Calculated properties

LiAt (lithium astatide) (P6_3/mmc, hexagonal) was studied in r²SCAN+rVV10, where its mean atomic volume equals 29.2 Å³/atom.
MgNi2Bi (Amm2) was studied in r²SCAN+rVV10, where its mean atomic volume equals 17.2 Å³/atom.
Within r2SCAN, W6Ge (C2/m, monoclinic) (without spin polarization) is found to have a mean atomic volume of 16.6 Å³/atom.
Within r²SCANh, BaHfSe3 (Pnma) is found to have a mean atomic volume of 27.9 Å³/atom.
Within r2SCAN, GaIn2Hf3 (I4mm, tetragonal) is found to have a mean atomic volume of 20.9 Å³/atom.
MnCuOSe (P2_1/c, monoclinic) was studied in r²SCAN+rVV10, where its mean atomic volume equals 15.6 Å³/atom.
Na4Fe2RuOsO12 (P-1) was studied in r²SCAN+U, where its mean atomic volume equals 10.8 Å³/atom.
When KClO3 (P21/m) is measured, the volume is 17.05 Å³/atom (diffraction). KClO3 (chlorate of potash) (P-4m2, tetragonal) was studied in r2SCAN, where its mean atomic volume equals 17.9 Å³/atom.